compound, space group, system, functional, remark, result, experimental value
NbN, I41md, "(110) surface, 6.1 Å film", LAK, doubtful: it includes the strain energy of another functional's geometry, E_surf 2.61 J/m², -
Ta2WS5Se, Cm, "point defect N_S (site 3 of 3), substituted fraction x = 1/20", SevenNet-l3i5 (machine-learned potential), doubtful: it includes the strain energy of another functional's geometry, substitution energy E_sub 1.65 eV, -
Sr2IrGa2, C2/m, "(010) slab, 4.3 Å slab", HISS, doubtful: it includes the strain energy of another functional's geometry, E_surf 0.59 J/m², -
Mg2CdZnSe4, I-42m, -, WC, -, m_h* (harmonic average over directions) 0.319 m_e, -
In3Se, R-3m, -, r²SCAN, -, cell length a 3.980 Å; unit-cell parameter c 23.42 Å; density 6.566 g/cc; ⟨d_NN⟩ 2.969 Å; smallest interatomic separation 2.921 Å, -
TiCu5, F-43m, -, GGA-PBEsol, -, mean atomic volume 12.3 A^3/atom, -
NpNi2Ge2, I4/mmm, "(100) slab, 8.0 Å slab", SOGGA, not the ground state, "near-Fermi-level density of states (DOS, window half-width ≈ 0.2 eV) 1.991 states/eV per atom; spin polarization ratio near the Fermi energy 73.88 %; maximum site-projected spin moment 3.921 μ_B", -
Ti2MoGa2, P4/mbm, "point defect Ge_Ga, substituted fraction x = 1/12", TM, -, "near-Fermi-level density of states (DOS, window half-width ≈ 0.4 eV) 0.640 states/eV per atom", -
PbSnO3, R-3, "point defect Bi_Sn, substituted fraction x = 1/8", RS-DDH, doubtful, computed largest eigenvalue gap in the neighborhood of the Fermi level 1.842 eV, "undoped PbSnO3 (Fd-3m): band gap 2.8 eV (powder, UV-vis diffuse reflectance)"
Ca3Au2AgIn3, P-62m, -, GGA-PBEsol, without LO-TO splitting, maximum zone-center phonon frequency (no LO-TO splitting) 184 cm-1, -
FrCdI3, C2/m, "(110) slab, 17.4 Å slab", HISS+SOC, doubtful: it includes the strain energy of another functional's geometry, E_surf 0.06 J/m², -
RuCoAl2, P4/mmm, -, LDA (VWN), -, "near-Fermi-level density of states (DOS, window half-width ≈ 0.4 eV) 0.713 states/eV per atom", -
Sc3InAl3N7, Cm, "neutral Al vacancy (site 3 of 3), 42-atom cell", r²SCAN+D3(BJ), "doubtful: the moment doesn't fit the electron count, so bands are partly filled on this k-mesh", total spin moment m_s of the cell 2.526 μ_B; maximum site-projected spin moment 0.389 μ_B, -
Ca2PtAuN, P4/mmm, "point defect P_N, substituted fraction x = 1/8", PET-MAD-S 1.6 (machine-learned potential), -, substitution energy E_sub 0.42 eV, -
YPd2Au8, -, "thin (100)-oriented layer, ca. 7 Å thick, in the ordered crystal's own setting, outermost Au sites occupied by Li", GGA-PBEsol, -, E_vac − E_F 4.03 eV, -
CaPdIn4, Cmcm, -, r²SCAN+D3(BJ), -, mean atomic volume 23.1 A^3/atom, -
InGaS2, C2/c, -, LDA, -, m_h* (harmonic average over directions) 0.564 m_e, -
Ta2Re4W, C2/m, -, HSE, -, mean atomic volume 15.6 A^3/atom, -
Ti3MoC3N, R3m, "(11-20) slab, 6.0 Å slab", r²SCAN, -, ⟨d_NN⟩ 2.009 Å; vertical distance between the film's topmost and bottommost nuclei 4.636 Å; smallest interatomic separation 1.962 Å, -
Ba2F5, Ibam, "point defect S_F (site 2 of 3), substituted fraction x = 1/20", vdW-DF, "doubtful: the average over energy may be far from the value at the Fermi level itself, and can even change the other way", "near-Fermi-level density of states (DOS, window half-width ≈ 0.4 eV) 0.254 states/eV per atom", -
Cs7RbAs2I2, Pm, -, GGA-PBEsol, -, computed band gap 0.00 eV, -
Mg2CdZnO4, I-42m, "(100) slab, 7.1 Å slab", r²SCAN+D3(BJ)-ATM, -, electron affinity (EA) 6.02 eV, -
Ba2YZrO6, C2/m, -, r²SCAN+D3(BJ), -, "near-Fermi-level density of states (DOS, window half-width ≈ 0.4 eV) 0.925 states/eV per atom", -
PdAl6Ge2, P31m, "point defect Ge_Al (q = 0) (11-fold site), cell size N_atoms = 27", GGA-PBEsol, -, "near-Fermi-level density of states (DOS, window half-width ≈ 0.4 eV) 0.321 states/eV per atom", -